Calculated properties

MnCl2, free-standing 2D crystal by rVV10 (remark: not the ground state) => CBM depth below vacuum 4.82 eV
PbSiGe2 [P-4m2], biaxial ε∥ = +1%, (001) plane by DFT (r2SCAN) => lattice parameter a 4.196 Å, lattice parameter c 5.967 Å, density 6.015 g cm⁻³, mean nearest-neighbour distance 2.524 Å, distance from germanium to the closest atom in its first coordination shell 2.469 Å, largest Ge–ligand distance in the first coordination shell 2.689 Å
In4P2AsSb [Pm] by DFT (r2SCAN) => volume per atom 28.7 Å3/atom
Ti4Pt3PdSi8 [Pm] by DFT (r2SCAN) => volume per atom 15.6 Å3/atom
Ta2NbC3 [P-6] by PET-OMat-S (machine-learned potential) => bulk modulus 251 GPa
Li3Bi [P63/mmc], [11-20] axis strained uniaxially by +0.8% by vdW-DF-C09 => volume per atom 21.4 Å3/atom
Ta3Nb2C5 [Cm], +1.5% uniaxial strain along [001], other dimensions held by DFT (PBEsol) => mean nearest-neighbour distance 2.257 Å, distance from tantalum to the closest atom in its first coordination shell 2.248 Å, largest Ta–ligand distance in the first coordination shell 2.281 Å
W3CrO12 [Cm], at 5 GPa by PET-MAD-S 1.6 (machine-learned potential) => volume per atom 13.1 Å3/atom
InGaAl2S6 [R3] by DFT (PBE) => enthalpy of formation -0.74 eV per atom
ordered Cd0.5Zn0.5F2 [Cmmm] by HSE06@PBE => calculated VBM–CBM gap 5.35 eV
CoNiCu [Cm], [010] axis strained uniaxially by -2% by DFT (PBEsol) => largest Co–ligand distance in the first coordination shell 2.524 Å, ⟨ε⊥⟩ 0.651 %
zinc blende CdS [F-43m] by DFT (PBEsol) => bulk modulus 63 GPa; vs measured: CdS (P63mc): bulk modulus = 62 GPa
NbPtSe4 [P2/m] by r²SCAN+rVV10 => density of states within about 0.2 eV of the Fermi energy 0.603 states/eV per atom
PbSiCS [R3m], at 2 GPa by RPBE => volume per atom 22.5 Å3/atom
PdAu2In3 [Cmmm], biaxial ε∥ = -2%, (100) plane by DFT (r2SCAN) => lattice parameter a 9.705 Å, b 14.20 Å, lattice parameter c 3.714 Å, density 10.97 g cm⁻³, mean nearest-neighbour distance 2.753 Å, distance from indium to the closest atom in its first coordination shell 2.696 Å
BiFeO3 [R3c], ferromagnetic (0001) planes stacked antiferromagnetically by DFT (PBEsol) => highest spin magnetic moment among all atomic sites 3.389 μB, total energy with respect to the ferromagnetically initialised solution -242.4 meV per Fe atom; vs measured: BiFeO3 (perovskite, R3c): ordered moment = 3.7 μB (for Fe, neutron diffraction)
HfSSe [P3m1], biaxial ε∥ = -3.6%, (0001) plane by MACE-MPA-0+D3(BJ) (machine-learned potential) => lowest Γ-point phonon frequency excluding acoustic modes (imaginary reported as negative) 136.4 1/cm
Eu3FeO [Pm-3m] by SevenNet-0 (machine-learned potential) => Hill shear modulus 25.58 GPa, modulus of elasticity (Hill average) 63.93 GPa, elastic modulus C11 76.09 GPa, elastic modulus C12 25.71 GPa, elastic modulus C44 25.85 GPa, Poisson's ratio (Hill) 0.249
hcp Re [P63/mmc] by optB88-vdW => calculated VBM–CBM gap 0.00 eV; vs measured: band gap = 0 eV (a metal, no gap)
Ba2TiSnO6 [P4/mmm], under biaxial strain of +2% in the (100) plane, other dimensions fixed by rigid-ion Morse (force field) => strain energy per atom 12.14 meV per atom, mean in-plane normal stress in the tension-positive convention 6.894 GPa
BiRuAl2O6 [R3] by DFT (PBE) => volume per atom 10.8 Å3/atom
NbTi3O8 [P2/m], under biaxial strain of +2% in the (010) plane, other dimensions fixed by DFT (PBE) => strain energy per atom 10.72 meV per atom, mean in-plane normal stress in the tension-positive convention 7.691 GPa
γ-HMnO2, at 4 GPa by MS2 => hole conductivity effective mass (directional harmonic mean) 3.136 m₀, highest spin magnetic moment among all atomic sites 3.526 μB
Ba2FeSnO6 [Pmmm] by PET-OMat-S (machine-learned potential) (remark: doubtful) => lowest Γ-point phonon frequency excluding acoustic modes (imaginary reported as negative) 94.21 1/cm
ordered KCl0.5Br0.5 [R-3m], biaxial ε∥ = -2%, (0001) plane by DFT (PBEsol) => calculated minimum direct band gap 4.517 eV
NiAgCu4Al2 [R3m] by DFT (PBEsol) => volume per atom 12.5 Å3/atom
Mo3ReS4Se4 [P3m1], -1% biaxial strain in the (0001) plane by GFN1-xTB (tight binding) (remark: doubtful: it relaxed to a cell whose proportions differ from the given one's by over 8%) => density of states within about 0.4 eV of the Fermi energy 0.284 states/eV per atom, strain energy per atom 2.121 meV per atom, mean in-plane normal stress in the tension-positive convention -1.605 GPa
ordered MoS1.5Se0.5 [P3m1], [1-100] axis strained uniaxially by +0.5% by PBE+D3(BJ) => ⟨ε⊥⟩ -0.091 %
BiNiO3 [R3c], spins ferromagnetic by DFT-LDA => calculated VBM–CBM gap 0.00 eV; vs measured: BiNiO3 (triclinic distorted perovskite, P-1): band gap = 1.1 eV (powder, soft X-ray emission and absorption)
ordered ZnS0.5Se0.5 [Cm] by DFT-LDA => hole conductivity effective mass (directional harmonic mean) 0.347 m₀
Ga2Al2P3As [Amm2], +5.4% shear, axes [001] and [010] by DFT (PBEsol) => hole conductivity effective mass (directional harmonic mean) 0.268 m₀, strain energy per atom 11.45 meV per atom, tangential stress 3.249 GPa
RbAu3Se2 [P-3m1], +1.5% strain along [0001], no Poisson relaxation by HSE06@PBE => calculated minimum direct band gap 2.632 eV